DFT results

Task: estimate the SevenNet-l3i5+D3(BJ) (machine-learned potential) result for Mo4SSe6Te (Pm) (uniaxial strain ∥ [010]: +3%).
Answer: V/N 20.4 Å3/atom

Task: estimate the GGA-PBEsol result for Si7Ge3Sn4 (Imm2) (uniaxial strain ∥ [010]: +1.5%).
Answer: average DOS within approximately ±0.4 eV of the Fermi level 0.109 states/eV per atom, strain energy 1.547 meV atom⁻¹ and uniaxial stress (+ tensile, − compressive) 1.343 GPa

Q: What does PET-OMat-S (machine-learned potential) give for hieratite (potassium hexafluorosilicate) (uniaxial strain ∥ [001]: +0.8%)?
A: The V/N is 15.7 Å3/atom.
As measured, unstrained K2SiF6 (Fm-3m) has a volume of 14.99 Å³/atom (diffraction).

Task: estimate the GGA-PBE result for SnSi2 (P6/mmm).
Answer: V/N 20.8 Å3/atom

Q: What does GW (G₀W₀@PBE) give for WSSe (P-6m2)?
A: The calculated band-gap energy is 1.20 eV.
As measured, WSSe (P3m1) has an optical gap of 1.9 eV (film, 1 layer, 0 K, photoluminescence).

Task: estimate the PBE+U result for VBa2TeO6 (R-3m).
Answer: largest single-site spin moment (m_max) 2.640 Bohr magnetons

Task: estimate the GFN1-xTB (tight binding) result for Sn3Si5 (P-43m) (at p = 2 GPa).
Answer: V/N 24.9 Å3/atom

Q: What does GGA-PBE give for Fe3Sn (Fm-3m)?
A: The formation energy per atom is 0.08 eV per atom.